{"compound": "hexagonal ordered ZnCl1.5Br0.5", "space_group": "P-6m2", "method": "PBEsol", "volume [A^3/atom]": 24.4}
{"compound": "triclinic Si3GeN4SeO", "space_group": "P1", "system": "-1.5% (100) biaxial strain", "method": "r²SCAN", "remark": "doubtful", "hole conductivity effective mass (directional harmonic mean) [m0]": 1.844}
{"compound": "orthorhombic SrPbTi2O6", "space_group": "Amm2", "system": "(001) in-plane biaxial strain of -3%, no out-of-plane cell relaxation", "method": "PBEsol", "remark": "doubtful", "electron effective mass [m0]": 0.66}
{"compound": "trigonal MgSc2Si2O8", "space_group": "P-3c1", "method": "MACE-MPA-0 (machine-learned potential)", "formation enthalpy [eV/atom]": -3.16}
{"compound": "tetragonal HfZr2TiO8", "space_group": "I-42m", "method": "PBEsol", "remark": "without LO-TO splitting", "highest Γ-point phonon frequency [cm-1]": 733}
{"compound": "cubic SnZn3Hf4O12", "space_group": "Im-3", "method": "HSE06", "calculated smallest valence-to-conduction band gap at the same k-point [eV]": 4.894}
{"compound": "C40 MoSi2", "method": "PBEsol", "remark": "without LO-TO splitting", "highest Γ-point phonon frequency [cm-1]": 416, "experiment": "MoSi2 (I4/mmm): highest zone-centre phonon = 440 cm⁻¹ (Raman scattering)"}
{"compound": "monoclinic NaNiTe2", "space_group": "C2/c", "method": "PBEsol", "lowest zone-center optical phonon frequency (negative if imaginary) [cm-1]": 48.73}